Calculated properties

[AM05] TiVNi2Ge4 (I4/mmm): density of states within about 0.4 eV of the Fermi energy = 0.728 states/eV per atom
[DFT (r2SCAN)] K2H6PbO6 (R-3), tin-on-lead substitution (SnPb), substituted fraction x = 1/4: lattice parameter a = 6.622 Å, average of the 6 shortest interatomic distances from the doping site = 2.074 Å, volume change per atom = -1.099 %
[hybrid DFT (HSE06)] Cs2Cd2SPo2 (C2/m), (010) facet, 7.1 Å thin film: calculated minimum vertical band gap = 2.089 eV
[DFT (r2SCAN)] orthorhombic perovskite barium titanium oxide, sodium-on-titanium substitution (NaTi), substituted fraction x = 1/8: total spin magnetic moment of the cell = 3 μB, largest on-site spin moment = 0.278 μB
[DFT (LDA)] GeSb3Se6 (P1), chlorine-on-selenium substitution (ClSe) (next to 1 Ge and 1 Sb), substituted fraction x = 1/18 (remark: doubtful: the cells may differ in a second way, such as a distortion that only some of them made, so their differences needn't come from the stated change): density of states within about 0.4 eV of the Fermi energy = 0.445 states/eV per atom
[DFT (r2SCAN)] Co2In2SnSb (Cm): volume = 19.3 Å³/atom
[MACE-MPA-0 (machine-learned potential)] HgZn5S4Te2 (R3), neutral sulfur vacancy (VS) (site 2 of 2), 24 atoms per supercell, pure elements as reference: defect formation energy = 2.55 eV
[SevenNet-l3i5 (machine-learned potential)] Y2CuAl3 (P6_3/mmc) (remark: without LO-TO splitting): ω_max(Γ) = 306 cm^-1
[DFT (PBEsol)] TaNb2VN4 (P3m1), neutral vanadium vacancy (Vac_V), 32 atoms per supercell, pure elements as reference: defect formation energy = 4.31 eV
[PBEsol+DMFT] Co4PdSe8 (I-4m2), neutral selenium vacancy (VSe) (4-fold site), 26-atom supercell: largest screened d-shell local moment in the paramagnetic phase = 0.170 μB, instantaneous d-shell moment (maximum over sites) = 1.426 μB
[HSEsol] Y6RuIn2 (P31m): density of states within about 0.4 eV of the Fermi energy = 0.906 states/eV per atom
[vdW-DF2] La3Pd4 (R-3), neutral palladium vacancy (VPd) (site 1 of 3), 28-atom supercell: density of states within about 0.4 eV of the Fermi energy = 0.672 states/eV per atom
[AM05] Y2CoAl4Ge2, (001) film, about 10 Å thick (on the ordered crystal's own axes): calculated Eg = 0.00 eV
[hybrid DFT (HSE06)] Au2Sb (P6_3/mmc): density of states within about 0.2 eV of the Fermi energy = 0.272 states/eV per atom
[r²SCAN+D3(BJ)] GaS2 (P-1), two-dimensional (2D) nanosheet, 3 layers thick: cleavage energy Ecl = 0.30 J/m2
[SOGGA] BaYF5 (P4/mmm), neutral yttrium vacancy (VY), 28 atoms per supercell, pure elements as reference (remark: doubtful: it includes the strain energy of another functional's geometry): defect formation energy = 18.66 eV
[HSEsol] Zr4NbN4 (I4/m), (100) facet, 3.5 Å thin film: density of states within about 0.2 eV of the Fermi energy = 0.554 states/eV per atom
[sX-LDA] GeHfO3 (R3m), (11-20) facet, 5.8 Å thin film: calculated minimum vertical band gap = 4.318 eV
[hybrid DFT (HSE06)] CaPt4Ag (F-43m), In substituting for Ag, 1 in 8 (remark: doubtful): density of states within about 0.4 eV of the Fermi energy = 0.337 states/eV per atom
[DFT (LDA)] AgGaTe2 (silver gallium ditelluride) (P2_1/c), (010) facet, 4.1 Å thin film: conduction band minimum below the vacuum level = 3.79 eV
[optB86b-vdW] Cd2HgTe3 (Imm2), (010) surface, 13.8 Å film: E_vac − E_VBM = 5.16 eV
[r²SCAN+SOC] Nb3Mo5 (Im-3m): density of states within about 0.4 eV of the Fermi energy = 0.545 states/eV per atom
[DD-r²SCANH] Ruddlesden–Popper Sr3Ti2O7, hafnium-on-strontium substitution (HfSr) (9-fold site), 8.33% Hf-doped (remark: doubtful: the moment doesn't fit the electron count, so bands are partly filled on this k-mesh): calculated width of the largest electronic gap close to EF = 3.890 eV, calculated energy of the lowest unoccupied state relative to the highest occupied state = 0.000 eV, total spin magnetic moment of the cell = 1 μB, largest on-site spin moment = 0.197 μB; vs observed: undoped Sr3Ti2O7 (I4/mmm): band gap 3.22 eV (powder, photoelectrochemical photocurrent spectrum)
[DFT (PBEsol)] CoIn6 (P4/mmm), lead-on-indium substitution (PbIn) (site 2 of 3), substituted fraction x = 1/24: density of states within about 0.4 eV of the Fermi energy = 0.622 states/eV per atom